Simulation summary

Ti$_3$S$_4$Te$_2$ [P$\bar{3}$m1]; r2SCAN+D3(BJ); lattice constant a 3.510 Å; lattice constant c 18.25 Å; density 4.493 g/cm³; mean distance to the nearest neighbour 2.492 Å; shortest distance from Ti to its first shell of neighbours 2.385 Å; longest distance from Ti to its first shell of neighbours 2.446 Å
Ru$_3$CoAgAl$_4$ [Fmm2], +1.2% (001) biaxial strain; SevenNet-l3i5 (machine-learned potential); energy relative to the unstrained cell 2.083 meV/atom; mean in-plane stress, positive in tension 1.977 GPa
CaAl2SnO6 [P-3m1]; rev-vdW-DF2; mean electron effective mass 0.34 electron masses
In4Ga2P5As [P3m1], +4.5% uniaxial strain along [1-100]; evGW0@r2SCAN; calculated smallest direct gap 0.687 eV
V2MnPd9 [P4/mmm]; r²SCAN; bulk modulus 172 GPa
Pt$_2$PdNi$_3$ [P2/m], at the lattice parameters of Co$_2$PdNi$_3$; PBEsol+DMFT; largest lasting moment of a d shell in the paramagnet 0.249 μB; largest instantaneous moment of a d shell 1.032 μB; mass enhancement of the quasiparticles 1.543
PbTiO$_3$ [P2$_1$/m]; GGA-PBEsol; calculated band gap 3.0 eV
Ta$_3$Sc$_2$S$_6$ [R32]; AM05; density of states within about 0.4 eV of the Fermi level 0.607 states/eV per atom
SrCoPdO$_6$ [P$\bar{3}$1m]; BEEF-vdW; formation energy -1.1 eV per atom
Sc$_4$IrAg$_2$Zn [R$\bar{3}$m]; BEEF-vdW; density of states within about 0.2 eV of the Fermi level 0.745 states/eV per atom
Sr2OPo [P4/nmm]; BEEF-vdW; bulk modulus 38 GPa
CdAs$_2$ [I4$_1$22], (100)-plane biaxial strain: +1.6%, cell clamped out of plane; r²SCAN (remark: doubtful); hole mass (harmonic mean over directions) 0.210 m_e [expt.: unstrained CdAs2 (I4122): hole mass 0.346 m_e (in the basal plane, cyclotron resonance)]
NaCu$_2$LaP$_2$ [P$\bar{3}$m1]; GGA-PBEsol; volume 19 Å³ per atom
Ir5Pd [P4/mmm]; HISS; lowest optical phonon at the zone centre (negative if imaginary) 76.60 cm⁻¹
Al$_7$P$_2$NSb$_4$ [R3m]; PET-OMat-S (machine-learned potential) (remark: without LO-TO splitting); highest zone-center phonon frequency 677 cm⁻¹
LaCuPb [P6$_3$mc]; HSE; formation energy -0.6 eV per atom